Simulation summary

With PBEsol, we obtain for the gallium scandium nitride GaScN2 [P3m1] a density ρ of 4.648 g/cm^3, a mean nearest-neighbour (NN) spacing of 1.994 Å, a unit cell dimension a of 3.334 Å, a unit-cell edge length c of 10.59 Å and an average of the 4 shortest interatomic distances from the Sc site of 2.056 Å.
Calculations on α-cobalt metal [P63/mmc] (+3.6% biaxial strain parallel to (0001)) with SevenNet-0 (machine-learned potential) yield a volume of 11.4 A^3/atom. Experimentally, unstrained Co (P63/mmc) has a volume of 11.08 Å³/atom (diffraction).
Calculations on Ba2SbNbO6 [P4/mmm] with PBEsol yield a volume of 14.9 A^3/atom.
Calculations on chalcopyrite CGSe with WC yield a K_0 of 66 GPa. Experimentally, CuGaSe2 (I-42d) has a bulk modulus of 71 GPa (chalcopyrite).
Calculations on L12 FePt3 [Pm-3m] with WC (remark: not the ground state) yield a net magnetic moment μ of 1.08 μB per atom. In experiments on FePt3 (disordered fcc, Fm-3m), the saturation moment per atom is 1 μB (disordered by cold working, low temperature).
With PBEsol, we obtain for ZnWO3 [R-3c] (+1.5% uniaxial strain along [11-20]) a volume of 10.5 A^3/atom.
Calculations on TiTa2MoAl8 [Imm2] with PET-OMAD-S (machine-learned potential) yield a lowest optical phonon frequency at Γ (imaginary shown as negative) of 86.08 cm^-1.
With HSE06@PBE, we obtain for β-Zr2N2S (uniaxial strain ∥ [1-100]: +3%, transverse dimensions constant) a theoretical band gap of 1.65 eV. Experiment gives Zr2N2S (P63/mmc) an optical gap of 2.9 eV (film, nanostructure, 99 nm, ellipsometry).